DFT results

## ordered Ti0.25Zr0.75N [Pmmm]
r2SCAN results
E_f: -1.9 eV/atom

## ordered In0.5Ga0.5BiS [Cm]
r²SCAN+D4 results
remark: doubtful: it includes the strain energy of another functional's geometry
E_f: -0.4 eV/atom

## ordered Mg1.5Zn0.5SiO4 [P-3m1]
rev-vdW-DF2 results
E_f: -2.7 eV/atom

## RbVOBr4 [C2]
HSE06 results
E_f: -1.5 eV/atom

## KYSe2 (potassium yttrium selenide) [P-3m1]
r2SCAN results
E_f: -2.0 eV/atom

## AlTaO4 (aluminum tantalum oxide) [Cmmm]
HSE06 results
E_f: -3.0 eV/atom

## NbWIrCu intermetallic [Pmm2]
LDA results
remark: doubtful: it includes the strain energy of another functional's geometry
E_f: -0.1 eV/atom

## Ta2CN [Cmc21]
PET-OMAD-S (machine-learned potential) results
E_f: -0.9 eV/atom

## ScIn2AlN4 [Cmmm]
optB88-vdW results
remark: doubtful: it includes the strain energy of another functional's geometry
E_f: -0.8 eV/atom

## Co3PdGeSi3 [R3]
r²SCAN+rVV10 results
E_f: -0.3 eV/atom

## W4Pd [Fmmm]
PET-OMat-S (machine-learned potential) results
E_f: 0.1 eV/atom

## Hg3In3As2PSe3 [Cm]
LDA results
E_f: -0.3 eV/atom

## HgZn2In2O6 (mercury zinc indium oxide) [R3m]
r2SCAN results
E_f: -1.4 eV/atom

## Ca2V2O7 (calcium vanadium oxide) [P-1]
r2SCAN results
E_f: -3.0 eV/atom
measured: formation enthalpy -3083 kJ/mol (298 K, Kubaschewski's thermochemical tables)

## ordered Ba0.5Sr0.5Ga [P4/mmm]
r2SCAN results
E_f: -0.4 eV/atom

## Co5Al4Ge (cobalt aluminum germanide) [P4/mmm]
PBEsol results
E_f: -0.5 eV/atom

## SrAu4P2 (strontium gold phosphide) [R-3m]
rVV10 results
E_f: -0.3 eV/atom

## Cs4BeAs2 [R-3m]
LDA results
E_f: -0.4 eV/atom

## ZnSiPSb [I212121]
r2SCAN results
E_f: -0.1 eV/atom

## HfZrGe (hafnium zirconium germanide) [P4/nmm]
PBEsol results
E_f: -0.7 eV/atom

## NaLiSe (sodium lithium selenide) [R-3m]
SCAN results
remark: doubtful: it includes the strain energy of another functional's geometry
E_f: -1.2 eV/atom

## CrN2 [P-6m2]
BEEF-vdW results
E_f: -0.2 eV/atom

## ordered ZnS0.5Se0.25Te0.25 [Amm2]
PBEsol+D3(BJ) results
E_f: -0.6 eV/atom

## RbNaBr2 [R-3m]
HSE06 results
E_f: -1.8 eV/atom

## AgAlSe2 (silver aluminum selenide) [R-3m]
rMS-RPBEl results
E_f: -0.4 eV/atom

## CaGeC [P4/nmm]
SOGGA results
remark: doubtful: it includes the strain energy of another functional's geometry
E_f: 0.2 eV/atom

## ZrMo3CN3 [P3m1]
HSE06 results
remark: doubtful: it includes the strain energy of another functional's geometry
E_f: -0.5 eV/atom

## Zn5Ge [C2/m]
PET-OMat-S (machine-learned potential) results
E_f: 0.1 eV/atom

## BiYF6 (bismuth yttrium fluoride) [Fm-3m]
GAM results
remark: doubtful: it includes the strain energy of another functional's geometry
E_f: -3.3 eV/atom

## W2CuNi intermetallic [Pmm2]
PBEsol results
E_f: 0.2 eV/atom

## ScCu4Ga intermetallic [Cmmm]
r2SCAN results
E_f: -0.3 eV/atom

## ordered SrSb2.5As0.5 [Cm]
SevenNet-l3i5 (machine-learned potential) results
E_f: -0.4 eV/atom